Task: estimate the r²SCAN result for orthorhombic cadmium diphosphide.
Answer: cell volume per atom 23.4 Å³/atom
When it is measured, the volume is 23.07 Å³/atom (diffraction).